compound; symmetry; system; method; ab-plane electron-phonon resistivity at 300 K [micro-ohm cm]; c-axis resistivity due to electron-phonon scattering at 300 K [micro-ohm cm]; electron-phonon mass enhancement parameter λ; electron mean free path λ (300 K) [nm]; experiment
Ag5 Cd1 Sr1; #119; in the SrAg5In lattice; GGA-PBEsol; 9.858; 13.47; 0.283; 15.35; -
Hf2 In2 N1; #166; -; r²SCAN; 18.59; 33.64; 0.380; 8.001; -
Pd4 V3; #191; -; r²SCAN; 34.89; 28.22; 0.602; 3.711; -
Cu3 O1; #162; -; GGA-PBEsol; 33.13; 18.29; 0.141; 10.70; -
C2 Si2 Ta1 V3; #156; in the TaV3Ga2C2 lattice; GGA-PBEsol; 21.76; 75.06; 0.524; 4.088; -
ZrCu6Al; P4/mmm; on the lattice of ZrNi6Al; GGA-PBEsol; 29.01; 73.44; 0.478; 3.897; -
C3 Nb2 Ta1 W3; #156; -; r²SCAN; 17.06; 24.70; 0.423; 6.880; -
Ge1 Ir1 Ni1; #129; -; r²SCAN; 75.30; 57.75; 0.742; 1.707; -
Mo2 N3 Zr1; #155; -; r²SCAN; 45.33; 284.0; 0.621; 2.777; -
NiAs-type AlAs; -; -; GGA-PBEsol; 37.94; 31.05; 0.435; 8.171; -
Cu; Fm-3m; +1% uniaxial strain along [001]; GGA-PBEsol; 1.658; 1.651; 0.120; 40.87; "unstrained Cu (Fm-3m): resistivity = 1.69 μΩ cm (293 K, pure), electron–phonon coupling constant = 0.08 (femtosecond pump-probe reflectivity); unstrained Cu (fcc, Fm-3m): resistivity = 1.68 μΩ cm (273 K)"
AlB2-type VB2; #191; -; r²SCAN; 9.192; 6.430; 0.314; 9.521; resistivity = 13 μΩ cm (295 K, handbook value), resistivity = 13 μΩ cm